{"compound": "Pd4W", "space_group": "R-3m", "method": "r2SCAN+SOC", "density of states within about 0.2 eV of the Fermi level [states/eV per atom]": 1.121}
{"compound": "VNiIrPt", "space_group": "Pmmm", "method": "WC", "density of states within about 0.2 eV of the Fermi level [states/eV per atom]": 1.053, "mean Fermi velocity [10⁵ m/s]": 2.320, "spin polarisation near the Fermi level [%]": 34.69, "largest spin moment on one atom [μB]": 0.434}
{"compound": "Cu8PtNi", "space_group": "P4/m", "system": "biaxially strained by +1.6% in the (001) plane", "method": "DFT (r2SCAN)", "remark": "doubtful", "density of states within about 0.2 eV of the Fermi level [states/eV per atom]": 0.419}
{"compound": "V2Ta3CN4", "space_group": "P3m1", "method": "DFT (r2SCAN)", "density of states within about 0.2 eV of the Fermi level [states/eV per atom]": 0.332}
{"compound": "Ta3VN2", "space_group": "P3m1", "method": "DFT (r2SCAN)", "density of states within about 0.2 eV of the Fermi level [states/eV per atom]": 0.493, "Drude plasma energy (mean over directions) [eV]": 5.235, "Drude plasma energy (in the basal plane) [eV]": 4.913, "Drude plasma energy (along c) [eV]": 5.826, "resistivity times mean free path, ρλ (mean over directions) [10⁻¹⁶ Ω m²]": 10.69, "resistivity times mean free path, ρλ (in the basal plane) [10⁻¹⁶ Ω m²]": 11.49}
{"compound": "B2 PdLi", "method": "TPSS", "density of states within about 0.2 eV of the Fermi level [states/eV per atom]": 0.354, "mean Fermi velocity [10⁵ m/s]": 7.517}
{"compound": "Sn4ZnSeTe4", "space_group": "I4mm", "method": "r2SCAN+rVV10", "density of states within about 0.2 eV of the Fermi level [states/eV per atom]": 0.109}
{"compound": "MnLaSi", "space_group": "P4/nmm", "system": "at the lattice parameters of LaMnGe", "method": "DFT-PBEsol", "density of states within about 0.2 eV of the Fermi level [states/eV per atom]": 0.935, "spin polarisation near the Fermi level [%]": -66.72, "largest spin moment on one atom [μB]": 1.747, "measured": "unstrained MnLaSi (P4/nmm): ordered moment = 3.27 μB (powder, for Mn, 1.4 K, neutron diffraction)"}
{"compound": "HgPb4S3Se2", "space_group": "I4mm", "method": "DFT (r2SCAN)", "density of states within about 0.2 eV of the Fermi level [states/eV per atom]": 0.047}
{"compound": "PbSi3", "space_group": "P-6m2", "method": "DFT (r2SCAN)", "density of states within about 0.2 eV of the Fermi level [states/eV per atom]": 0.161}
{"compound": "NiFe2Hf3", "space_group": "P4/mmm", "system": "uniaxial strain ∥ [100]: +2%", "method": "DFT-PBEsol", "density of states within about 0.2 eV of the Fermi level [states/eV per atom]": 0.849, "energy relative to the unstrained cell [meV/atom]": 4.310, "uniaxial stress, positive in tension [GPa]": 4.162}
{"compound": "1T-TaSe2", "space_group": "P-3m1", "method": "DFT (LDA)", "density of states within about 0.2 eV of the Fermi level [states/eV per atom]": 0.535, "mean Fermi velocity [10⁵ m/s]": 5.110}